Calculated properties

β-tin(IV) nitride by PBE+D3 -> bulk modulus B0 103 GPa [measured: Sn3N4 (γ, spinel, Fd-3m): bulk modulus 149 GPa (equation of state)]
Ru6PtNi [P-6m2] by MACE-MPA-0 (machine-learned potential) -> bulk modulus B0 320 GPa
CsKF2 [P4/mmm] by DFT (PBE) -> bulk modulus B0 24 GPa
c-elemental silicon by DFT (r2SCAN) -> bulk modulus B0 98 GPa [measured: bulk modulus 100 GPa (single crystal, 298 K, from single-crystal elastic constants)]
yttrium monophosphide (YP) [Fm-3m] by DFT (PBEsol) -> bulk modulus B0 92 GPa
IrCoSi4 [P4/mmm] by SevenNet-l3i5 (machine-learned potential) (remark: doubtful: it relaxed to a cell whose proportions differ from the given one's by over 8%) -> bulk modulus B0 160 GPa
WMoTe4 [P-6m2] by optB88-vdW -> bulk modulus B0 37 GPa
Al2PAs [R3m] by DFT-LDA -> bulk modulus B0 83 GPa
MoRu2Ni [P-6m2] by PET-OMat-S (machine-learned potential) -> bulk modulus B0 244 GPa
fcc nickel by DFT (PBE) (remark: doubtful) -> bulk modulus B0 197 GPa [measured: bulk modulus 186 GPa (isothermal)]
B2 NiMn [Pm-3m] by DFT (r2SCAN) -> bulk modulus B0 151 GPa
La2FeAlO6 [Fm-3m] by SevenNet-l3i5 (machine-learned potential) -> bulk modulus B0 103 GPa
ScBa2TaO6 [P4/mmm], ordered, space group P4/mmm, 67% unlike pairs by SevenNet-0 (machine-learned potential) -> bulk modulus B0 141 GPa
Na6S5O [P3] by MACE-MPA-0 (machine-learned potential) -> bulk modulus B0 27 GPa
strontium titanium oxide (SrTiO3) [Pm-3m], fixed SrHfO3 cell by PET-MAD-S 1.6+D3(BJ) (machine-learned potential) -> bulk modulus B0 89 GPa [measured: unstrained SrTiO3 (cubic perovskite, Pm-3m): bulk modulus 174 GPa (adiabatic)]
GeSi7C8 [R3m] by PET-OMat-S (machine-learned potential) -> bulk modulus B0 203 GPa
B2 RuTi by optB88-vdW -> bulk modulus B0 219 GPa
wurtzite aluminium antimonide [P6_3mc] by DFT (PBE) -> bulk modulus B0 49 GPa [measured: AlSb (zincblende, F-43m): bulk modulus 58 GPa]
LaTiSc2O6 [P-3m1] by SevenNet-0 (machine-learned potential) -> bulk modulus B0 140 GPa
Mg5S4Se [R3m] by MACE-MPA-0 (machine-learned potential) -> bulk modulus B0 53 GPa
NaBeAs [F-43m] by AM05 (remark: doubtful) -> bulk modulus B0 68 GPa
cadmium tin diarsenide (CdSnAs2) [R-3m] by DFT (PBEsol) -> bulk modulus B0 73 GPa
WZ aluminium arsenide by PET-MAD-S 1.6+D3(BJ) (machine-learned potential) -> bulk modulus B0 71 GPa [measured: AlAs (F-43m): bulk modulus 74 GPa (X-ray diffraction in a diamond anvil cell)]
Ge2Sc2Te5 [Cm] by SevenNet-0 (machine-learned potential) -> bulk modulus B0 35 GPa